DFT results

- CsNa2LaCl6 (R3): GGA-PBEsol volume 30.3 Å³ per atom
- IrC2 (Immm): MS-B86bl volume 10.0 Å³ per atom
- Hf3TaIn8 (I4/mmm): MACE-MPA-0 (machine-learned potential) volume 23.0 Å³ per atom
- HgBiP (P3m1): GGA-PBEsol volume 24.8 Å³ per atom
- BaMg2As2O8 (R-3), at a pressure of 3 GPa: GGA-PBEsol volume 12.3 Å³ per atom
- Cu2ZnSiS2Se2 (Fmm2), at a pressure of 6 GPa: SevenNet-l3i5 (machine-learned potential) volume 18.6 Å³ per atom
- BaMg2Cu2 (Fmmm): r²SCAN volume 23.6 Å³ per atom
- Mg3AlB8 (P6/mmm): PET-OMAD-S (machine-learned potential) volume 9.2 Å³ per atom
- In2AlGaSe4 (Cm): GGA-PBEsol volume 25.7 Å³ per atom
- NbRuIr (P63/mmc): vdW-DF-cx volume 15.2 Å³ per atom
- K2CdSnS4 (I-42m), at a pressure of 1.5 GPa: r²SCAN volume 24.4 Å³ per atom
- TaHfWMo (F-43m): mBEEF volume 16.8 Å³ per atom
- Zn3SSeTe (Imm2): rev-vdW-DF2 volume 24.1 Å³ per atom
- 1T-palladium diselenide, at a pressure of 5 GPa: GGA-PBEsol volume 18.1 Å³ per atom [experiment: PdSe2 (Pbca) at ambient pressure: volume 21.20 Å³/atom (diffraction)]
- V4NiPd (P2/m): HSE volume 12.8 Å³ per atom
- ScRhPt2 (P4/mmm), -1% uniaxial deformation along [100]: GGA-PBEsol volume 15.0 Å³ per atom